Within r2SCAN, quasi-harmonic to first order, trigonal ScZr$_4$B$_4$C$_3$ (P-3m1) is found to have an average linear CTE at 300 K (r2SCAN) of 5.7 ppm/°C, a mean α$_L$ (r²SCAN, 300–1000 K) of 7.1 ppm/°C, a r2SCAN Grüneisen parameter γ at 300 K of 1.41 and an α$_V$ B$_T$ (300 K, r²SCAN) of 3.56 MPa/K.
Within r²SCAN, rhombohedral LiSc$_2$InS$_4$ (R-3m) is found to have a bulk modulus B of 56 GPa.
rhombohedral (NO$_2$)(SO$_3$F) (R3m) was studied in rev-vdW-DF2, where its total magnetic moment per atom equals 0.0 μ_B/atom.
Within r2SCAN with the gap of HSE06, with independent particles, BiB3O6 (Pca21) is found to have a largest principal refractive index in the long-wavelength limit of 2.02 and an effective single-oscillator energy of 9.7 eV.
orthorhombic Ti$_2$Fe$_7$Al$_2$Si (011) (Immm) was studied in r²SCAN, where its surface energy σ equals 2.4 J m-2.
rhombohedral Fe$_7$O$_{12}$ (R3) was studied in r²SCAN, where its total magnetic moment per atom equals 0.0 μ_B/atom.
monoclinic SrCa$_2$LaIr (C2/m) was studied in r²SCAN, where its enthalpy of formation equals -0.3 eV per atom.
Within r2SCAN+rVV10, rhombohedral WTeSe (0001) (R3m) is found to have a surface energy σ of 0.2 J m-2.
The (10-10) surface of Pb3Cd2O8 (P63mc) was studied in r²SCAN, where its IP equals 6.6 eV.
Within r2SCAN+rVV10, HgIn2Te4 (P-42c) is found to have an enthalpy of formation of -0.4 eV per atom.
Within r²SCAN, monoclinic ScS$_2$ (C2/m) is found to have a total magnetic moment per atom of 0.0 μ_B/atom.
Within HSE, Li2Te (P4/nmm) is found to have a total magnetic moment per atom of 0.0 μ_B/atom.
Within phonons alone in r2SCAN, at 300 K, PdZnAs (F-43m) is found to have an electronic mean free path ℓ at T = 300 K calculated with r²SCAN of 2.6 nm.
The (100) surface of HfW2N4 (Pnnm) was studied in r²SCAN, where its surface energy σ equals 2.3 J m-2.
Within r²SCAN, tetragonal ZnBeTe$_2$ (I-42d) (temperature: 300) is found to have a r2SCAN-BTE phonon thermal conductivity at 300 K, maximised over all directions of 16.32 W/mK, an isotopically pure average lattice thermal conductivity at 300 K (r2SCAN, BTE) of 16.91 W/mK, a four-phonon scattering fraction for heat-carrying modes at 300 K from the Boltzmann transport equation with r2SCAN of 9.1 %, a Λ at κ$_{cum}$/κ$_L$ = 0.5 (r2SCAN phonon BTE, 300 K) of 183.2 nm, an a-axis lattice thermal conductivity at 300 K (r2SCAN, phonon BTE) of 16.32 W/mK and a lattice thermal conductivity along the b axis at 300 K (BTE, r2SCAN) of 16.32 W/mK.
Within r2SCAN+DMFT at 600 K, paramagnetic, rhombohedral WBO$_3$ (R-3c) (double counting: following, kelvin: 600) is found to have a gap in the paramagnetic DMFT spectral function of 2.3 eV, a largest long-lived local moment along one axis in paramagnetic DMFT of 2.83 μ_B and a largest instantaneous local magnetic moment along one axis from DMFT of 2.97 μ_B.
Within GGA-PBEsol, ScFeCo2 (Fm-3m) is found to have an e-ph-limited resistivity at 300 K, minimised over current direction of 11.97 micro-ohm cm, an average transport spin polarization P (phonon scattering only) of 57 %, an absolute value of the average spin polarisation of the phonon-limited current of 57 % and a maximum spin polarization of the phonon-limited current over all directions of 57 %.
2H-WS$_2$ (P6$_3$/mmc) was studied in HSE, where its theoretical E$_{gap}$ equals 1.5 eV. As measured, it has a band gap of 1.4 eV (layered van der Waals crystal, 300 K, ionic liquid-gated ambipolar transistor transfer curves).
Within r²SCAN, tetragonal Ta$_5$As$_4$ (I4/m) is found to have an atomic volume of 19 Å³ per atom. In experiments on it, the volume is 18.29 Å³/atom (diffraction).
SnBi3Sb6 (P1) was studied in r2SCAN+rVV10, where its atomic volume equals 32 Å³ per atom.
Within r²SCAN, tetragonal Mn$_8$FeGe$_7$N$_{16}$ (P-4) is found to have a total magnetic moment per atom of 0.1 μ_B/atom.
cubic Ga$_4$SbSi$_3$P$_3$N$_{12}$ (110) (P-43n) was studied in r²SCAN (remark: may be polar), where its surface energy σ equals 2.2 J m-2.
Within r²SCAN, monoclinic Li$_3$Ti$_4$O$_8$ (Cm) is found to have a smallest principal plasma frequency ħω_p of 0.79 eV, an E$_p$,mid/E$_p$,max of the three principal plasma energies of 0.56, a fraction of incident solar radiation absorbed by a flat surface of 61 %, a visible light transmittance of a film 200 nm thick of 1 %, a Q$_{LSP}$ (−ε′/ε″) at 555 nm of 0.00 and a spectral reflectance at 555 nm of 35 %.
Within r²SCAN, CaAl2O4 (P21/m) is found to have an atomic volume of 10 Å³ per atom. As measured, CaAl2O4 (P21/c) has a volume of 12.76 Å³/atom (diffraction).
monoclinic Tl$_2$LuSc$_5$Te$_{10}$ (C2/m) was studied in HSE, where its atomic volume equals 33 Å³ per atom.
Within r2SCAN+rVV10, monoclinic ZrTeS (P2$_1$/m) is found to have a density ρ of 4.92 g cm⁻³, a formation energy ΔE$_{cp}$ relative to the most competing phases of 14 meV per atom, an E$_{coh}$ per atom of 5.24 eV per atom and a density of states at the Fermi level of 0.04 per eV per atom.
Within r²SCAN, orthorhombic AgCuB$_2$Se$_4$ (P222$_1$) is found to have a bulk modulus B of 88 GPa.
triclinic Mg$_2$Hf$_2$OHF$_{13}$ (P1) was studied in BSE on r2SCAN, where its O K-edge XLD equals 21.32 Mb and its energy of the first O K-edge peak below the conduction band minimum (BSE) equals 8.4 eV.
Within a model fitted to full electron-phonon transport (PBEsol, on bands fitted to HSE06's), delafossite AgAlO2 (R-3m) (carriers: electrons) is found to have an optimal orientation-averaged n-type S²σ from a model fitted to full e-ph matrix elements of 8.4 μW/(cm K²).
Within r²SCAN, cubic AlTa$_3$N$_6$ (Ia-3) is found to have a modulus of rigidity (G) of 118 GPa and a Young's modulus of 308 GPa.
Within Boltzmann equation in r2SCAN, GaSiCN (P3m1) (temperature: 300) is found to have a r2SCAN direction-averaged lattice thermal conductivity κ$_L$ at 300 K of 205.7 W/mK, a smallest eigenvalue of the κ$_L$ tensor at 300 K (r2SCAN-BTE) of 174.80 W/mK, a κ$_L$,max/κ$_L$,min at 300 K (r2SCAN, BTE) of 1.26, a mean relative phonon linewidth at 300 K (BTE, r2SCAN) of 0.25 % and a coherence fraction κ$_C$/(κ$_P$ + κ$_C$) at 300 K from r2SCAN BTE calculations of 0.02 %.
Within HSE, orthorhombic Cs$_3$YBi$_2$ (Ibam) is found to have a theoretical E$_g$ (direct) of 0.86 eV and a theoretical fundamental gap including spin–orbit effects of 0.63 eV.